Crystal; Symmetry; Case; measured; Theory; Remark; Result
ZrMoP; P-62m; -; -; DFT-LDA; -; DOS near EF (about ±0.2 eV) 0.427 states/eV per atom
tetragonal PdPt5Fe2; I4/mmm; -; -; PBEsol+DMFT; not the ground state; calculated VBM–CBM gap 0.00 eV
tetragonal Sr2GaO3H; I4mm; -; -; r²SCAN+D3(BJ); -; "orientationally averaged electronic relative permittivity εr,∞ 3.772; n_avg (long-wavelength limit, mean over directions) 1.942; double refraction (ne − no) -0.004"
tetragonal LaPdMnGe2; I-4m2; -; -; HSE06 hybrid DFT; -; V/N 19.7 Å3/atom
tetragonal Ta2RhSi2; P4/mbm; -; -; WC; doubtful: it includes the strain energy of another functional's geometry; formation energy -0.64 eV/atom
AlB2-type MgB2; P6/mmm; -; -; BLYP; -; "DOS near EF (about ±0.2 eV) 0.240 states/eV per atom; average Fermi velocity 7.977 10⁵ m/s"
tetragonal LaAgMg4In; P4/mmm; -; -; DFT (PBEsol); doubtful: the cell and its end members may not have kept one structure; alloy formation enthalpy from the P4/mmm parent compounds LaAgIn5 and LaAgMg5 -103.4 meV/atom
cubic perovskite BaZrO3; -; -; band gap 5.0 eV (perovskite, powder, optical spectroscopy); HSE06 hybrid DFT; -; calculated VBM–CBM gap 4.72 eV
monoclinic ordered K0.4Li0.6I; C2/m; -; -; DFT (PBEsol); -; formation energy -1.47 eV/atom
tetragonal Fe7CoN2; I4/mmm; -; -; r2SCAN meta-GGA; doubtful: two programs disagree under PBEsol; V/N 10.8 Å3/atom
WNb2Mo3; Amm2; -; -; r2SCAN meta-GGA; -; "calculated density 11.11 g/cm3; mean nearest-neighbour (NN) spacing 2.746 Å; cell parameter a 3.199 Å; cell length b 4.535 Å; unit-cell edge length c 13.55 Å; average nearest-neighbor distance at the 14-coordinate W site 2.960 Å"
monoclinic Pb6SeSTe4; C2/m; -; -; r²SCAN+rVV10; doubtful: it includes the strain energy of another functional's geometry; formation energy -0.56 eV/atom
TiMoNiAl; F-43m; -; -; DFT (PBEsol); -; "C44 64.44 GPa; isotropic Poisson ratio (VRH) 0.344; polycrystalline longitudinal sound velocity 6.080 km/s; vt (polycrystal) 2.967 km/s; Debye characteristic temperature from elastic data 414.2 K"
tetragonal BaMgIn3; I-4m2; -; -; r2SCAN meta-GGA; -; "phonon-limited in-plane resistivity ρab at room temperature 23.75 micro-ohm cm; phonon resistivity ρph parallel to c at room temperature 51.78 micro-ohm cm; electron-phonon interaction constant lambda 0.397; mean free path of electrons at room temperature 9.377 nm"
orthorhombic GeS; Pnma; +0.8% uniaxial strain along [001]; -; rVV10; -; minimum optical phonon frequency ω_min at the Γ point (imaginary modes negative) 41.78 cm⁻¹
tetragonal Ti2Ni3Al; P4/mmm; -; -; PBEsol+SOC; -; DOS near EF (about ±0.2 eV) 1.076 states/eV per atom
monoclinic ordered GaI0.5Br0.5; C2/m; -; -; rVV10; doubtful: the gap is so narrow that the bands may be crossed or inverted; calculated lowest direct bandgap 0.123 eV
monoclinic AlGaS3; Cc; -; -; r2SCAN meta-GGA; -; "hole effective mass (harmonic mean over directions) 1.508 m0; maximum zone-centre phonon frequency ω_max of the modelled cell 497.8 cm⁻¹; alloy formation enthalpy from the Cc parent compounds Ga2S3 and Al2S3 2.383 meV/atom"
tetragonal LiLuS2; I4_1/amd; -; -; PET-OMat-S (machine-learned potential); -; "C44 35.81 GPa; isotropic Poisson ratio (VRH) 0.201; polycrystalline longitudinal sound velocity 4.474 km/s; vt (polycrystal) 2.737 km/s; Debye characteristic temperature from elastic data 334.1 K"
Li2GaO2F; P-3m1; -; -; r2SCAN meta-GGA; -; electron effective mass 0.52 m0
brownmillerite Sr2In2O5; -; (100) plane strained biaxially by -1.2%; -; DFT (PBEsol); doubtful; static relative permittivity 13.7
rhombohedral MgGa2Te4; R-3m; -; -; DFT-LDA; -; calculated VBM–CBM gap 0.00 eV
hexagonal BiSeBr; P6_3mc; (0001) plane strained biaxially by +1.5%; -; rVV10; -; "strain energy 2.596 meV/atom; mean in-plane stress σ∥ (positive = tensile) 0.846 GPa"
tetragonal AgBS2; I-42d; -; -; DFT (PBEsol); -; "hole effective mass (harmonic mean over directions) 0.702 m0; shear modulus (VRH average) 24.68 GPa; E_VRH 68.68 GPa; C11 154.2 GPa; C12 92.16 GPa; C13 88.20 GPa"
monoclinic Na4H2O2BrCl; Pm; -; -; HSE06 hybrid DFT; -; "shortest O–X distance (X in the first shell) 0.961 Å; d_max from O to its first coordination shell 0.961 Å"
In3GaS2Se4; P1; -; -; HSE06 hybrid DFT; -; calculated VBM–CBM gap 1.91 eV
Mg2SeI2; P-3m1; -; -; PET-OMAD-S+D3(BJ) (machine-learned potential); -; "shear modulus (VRH average) 23.54 GPa; E_VRH 57.89 GPa; C11 80.52 GPa; C12 22.68 GPa; C13 14.97 GPa; C33 59.68 GPa"
tetragonal MgAl2Se4; I-42m; -; -; DFT-LDA; -; static relative permittivity 8.4
monoclinic ScIn2AlN4; C2/m; -; -; DFT (PBEsol); -; "minimum optical phonon frequency ω_min at the Γ point (imaginary modes negative) 129.0 cm⁻¹; orientationally averaged electronic relative permittivity εr,∞ 8.512; n_avg (long-wavelength limit, mean over directions) 2.917"
hexagonal Ti2SiN; P6_3/mmc; -; -; r²SCAN-L; -; DOS near EF (about ±0.2 eV) 0.376 states/eV per atom
tetragonal RbCsMgBrCl3; I4mm; (001) plane strained biaxially by +1%; -; HSE06 hybrid DFT; -; V/N 32.5 Å3/atom
rhombohedral ScTiN2; R-3m; -; -; vdW-DF-cx; -; calculated VBM–CBM gap 0.00 eV